## hexagonal chromium disilicide (0001), spin-paired calculation
LDA results
WF: 4.49 eV
experiment: CrSi2 (P6222): work function 3.7 eV

## Ni3Zr2Si (10-10) [#194], spin-paired calculation
r²SCAN results
WF: 3.67 eV

## silver (111)
r²SCAN results
WF: 4.41 eV
experiment: work function 4.6 eV (fcc, (111) face, 300 K, UPS secondary electron cutoff)

## Ta5HfC5 (101) [#12]
r²SCAN results
WF: 3.65 eV

## BaAl5 [P6/mmm], (21-30) surface
r2SCAN+rVV10 results
WF: 3.40 eV

## Rh7Er3P4 (112) [#12]
r²SCAN results
WF: 4.22 eV

## Ga2Nb5Sb (111) [#140]
r²SCAN results
WF: 3.99 eV

## Au2Pa (10-12) [#191]
r2SCAN+rVV10 results
WF: 3.76 eV

## TaSe4 [P4/mcc], (210) surface
r²SCAN results
WF: 4.47 eV

## Ti3Zr2Ge4 (001) [#62]
r²SCAN results
WF: 4.04 eV

## Al5RhSc (112) [#123]
r²SCAN results
WF: 4.49 eV

## Ta2SrKO6 (101) [#123]
GGA-PBEsol results
WF: 2.69 eV

## Al2AuTh (150) [#63]
r²SCAN results
WF: 4.02 eV

## AgPdTb2 (211) [#225]
r²SCAN results
WF: 3.16 eV

## Ho2Nb3Si4 [P21/c], (001) surface
r²SCAN results
WF: 3.42 eV

## Cd3Au2 (12-35) [#166]
r²SCAN results
WF: 4.23 eV

## Ba3MoN3 [R-3], (2-1-13) surface
r²SCAN results
WF: 2.41 eV

## ZnZr3N (011) [#63]
GGA-PBEsol results
WF: 3.60 eV

## Ti9ScN9 (-121) [#2]
r²SCAN results
WF: 2.69 eV

## Pb5Co3Ge (110) [#12]
r²SCAN results
WF: 3.95 eV

## NiCo4 (120) [#87]
r²SCAN results
WF: 4.45 eV

## Ta5Nb5Mo2 [C2/m], (11-1) surface
r²SCAN results
WF: 3.88 eV

## Bi2Au2Cs (001) [#12]
r2SCAN+rVV10 results
WF: 1.90 eV

## ZnRuNb6 (112) [#123]
r²SCAN results
WF: 4.35 eV

## ZrIn [P4/mmm], (100) surface
r2SCAN+rVV10 results
WF: 4.29 eV

## V2Hf2C3 (201) [#12]
r²SCAN results
WF: 3.77 eV

## CeCuAsH [P4/nmm], (102) surface
r²SCAN results
WF: 3.26 eV

## IrErP (210) [#62]
r²SCAN results
WF: 3.79 eV

## GdBaO2 (10-11) [#166]
r²SCAN results
WF: 2.63 eV

## Zr3GeN2 (10-12) [#194]
r²SCAN results
WF: 3.55 eV

## TiZr2N (011) [#71]
GGA-PBEsol results
WF: 3.62 eV

## Al2Cu4Ti3 (01-13) [#164]
r²SCAN results
WF: 4.44 eV